Computed values

Compound & Space group & Case & lab value & Functional & Remark & Result \\
\hline
CoNi3Si8 & Cmmm & - & - & r²SCAN & - & average DOS within approximately ±0.4 eV of the Fermi level 0.155 states/eV per atom \\
thallium tantalum selenide & I$\bar{4}$3m & - & - & revTPSS & - & volume 31 A^3/atom \\
antiperovskite Co$_3$InN & - & spins ferromagnetic & Co3InN (Pm-3m): a = 3.854 Å (powder diffraction) & GGA-PBEsol & - & a-axis lattice constant 3.791 angstrom; D$_{calc}$ 9.312 g/cc; nearest-neighbor distance averaged over all atoms 2.053 angstrom \\
alpha-quartz silicon(IV) oxide & - & -1% biaxial strain in the (0001) plane & SiO2 (amorphous): electron mass 0.5 m_e (film, tunnelling effective mass, thermally grown thin oxide, Fowler-Nordheim tunnelling) & LDA & - & conduction-band effective mass 0.49 m_0 \\
NaBrF & I4/mmm & - & - & LDA & - & volume 18 A^3/atom \\
Co & I4/mmm & - & - & SevenNet-l3i5 (machine-learned potential) & doubtful: the cell is unstable against strain in DFT & elastic modulus C$_{11}$ 123.2 GPa; elastic modulus C$_{12}$ 165.1 GPa; elastic modulus C$_{13}$ 136.9 GPa; elastic modulus C$_{33}$ 166.4 GPa; elastic modulus C$_{44}$ 136.1 GPa \\
AgAu$_2$ & Cmmm & - & - & GGA-PBEsol & - & calculated band gap 0.0 eV \\
copper monobromide & P6$_3$/mmc & - & CuBr (F-43m): band gap 3.08 eV & LDA & - & calculated lowest direct bandgap 0.480 eV \\